Simulation summary

r²SCAN gives Li2Mg2NiRhIn2 in No. 115 a plasma frequency of 6.09 eV, a rms Fermi velocity of 7.52 ×10⁵ m/s, a resistivity times mean free path of 10.4 ×10⁻¹⁶ Ω m², a lowest plasma frequency of 5.82 eV, a highest plasma frequency of 6.22 eV and a resistivity times mean free path along best axis of 9.83 ×10⁻¹⁶ Ω m².

r²SCAN gives CeNi2Sn2 in I4/mmm a volume of 20.4 Å³/atom. Experimentally, it has a volume of 19.95 Å³/atom (diffraction).

r2SCAN+rVV10 predicts that Ba3SiS5 in No. 62 has an electron density of states mass of 0.88 m_e, an effective density of conduction states at 300 K of 2.1e+19 per cm³, a distance to the next conduction band of 0.00 eV, a hole mass of 3.7 m_e, a hole density of states mass of 5.0 m_e and an effective density of valence states at 300 K of 2.8e+20 per cm³.

r2SCAN+rVV10 gives Ca2Ag2BiSb in Pm an electrons per atom (filled shells, Ag 4d) of 9.9, a band centre from the Fermi level (filled shells, Ag 4d) of -5.77 eV, an electrons per atom (filled shells, Bi 6s) of 1.8, a band centre from the Fermi level (filled shells, Bi 6s) of -11.45 eV, an electrons per atom (filled shells, Bi 6p) of 4.5 and a band centre from the Fermi level (filled shells, Bi 6p) of -2.68 eV.

r²SCAN predicts that V2Ru5GaB2 in P4/mbm has a net moment of 0.00 μB/atom.

r²SCAN gives PdPtB in No. 10 a volume of 12.9 Å³/atom.

r2SCAN+rVV10 gives Sc2InTe4 in No. 63 an interband ε2 (3 eV) of 13 and an interband ε2 (5 eV) of 8.1.

r²SCAN predicts that Hf6Zn5Ga in No. 71 has a resistivity times mean free path along worst axis of 22.1 ×10⁻¹⁶ Ω m².